Calculated properties

Crystal  Space group  System  measured  Functional  Remark  Result
AlB3N2P2  #156  -  -  rev-vdW-DF2  -  density of states N(E) averaged over approximately E_F ± 0.2 eV 0.243 states/eV per atom
indium aluminum antimonide (InAlSb2)  #115  [001] axis strained uniaxially by +0.8%  -  r²SCAN  without LO-TO splitting  highest-frequency Γ mode without LO–TO splitting 312 1/cm
SnSiSe4  #5  -4.5% biaxial strain in (010), no Poisson relaxation  -  HSE06@PBE  -  calculated smallest valence-to-conduction band gap at the same k-point 1.610 eV
PtNi2 intermetallic  #65  -  -  MACE-MPA-0 (machine-learned potential)  -  energy relative to the I4/mmm ordering -31.92 meV per atom
TaP  P-6m2  -  TaP (I41md): highest zone-centre phonon = 411 cm⁻¹ (single crystal, Raman at room temperature)  MACE-MPA-0 (machine-learned potential)  without LO-TO splitting  highest-frequency Γ mode without LO–TO splitting 219 1/cm
Hg2SSe  R3m  -  -  Stillinger-Weber (force field)  -  arithmetic mean of the Voigt and Reuss shear moduli 21.29 GPa; Hill Young's modulus E_H 57.06 GPa; elastic modulus C11 90.87 GPa; elastic modulus C12 45.74 GPa; elastic modulus C13 42.13 GPa; elastic modulus C33 93.57 GPa
Mg2ZrGeO6  #146  at the lattice parameters of Mg2TiGeO6  -  revTPSS  -  calculated smallest valence-to-conduction band gap at the same k-point 4.401 eV
SiGeN2F2  #65  3 GPa  -  r2SCAN+D3(BJ)  -  calculated bandgap energy 1.87 eV
niobium titanium carbide (NbTi3C4)  #47  -  -  LDA  doubtful: the k-mesh, or the interpolation on it, may be too coarse  density of states N(E) averaged over approximately E_F ± 0.2 eV 0.248 states/eV per atom
HfZr2GeO8  #115  16 GPa  -  mBJ  -  calculated bandgap energy 2.92 eV
zirconium tin telluride (ZrSnTe4)  #82  -  -  LDA  -  cell volume per atom 35.3 Å³ per atom
HfZrSi2O8  #82  -  -  GGA-PBEsol  -  cell volume per atom 9.7 Å³ per atom
tantalum niobium oxide (TaNbO5)  #31  -  -  r²SCAN  -  calculated bandgap energy 2.54 eV
hafnium zirconium tin sulfide (HfZrSnS6)  #156  at the lattice parameters of HfZrSnSe6  -  PBE+D3(BJ)  -  average electron effective mass 0.62 m₀
HfSnGeSi3N8  #6  4.5 GPa  -  HSE06@PBE  -  calculated bandgap energy 3.30 eV
NaSr2LaTi4O12  #111  -  -  r2SCAN+D3(BJ)  -  cell volume per atom 11.6 Å³ per atom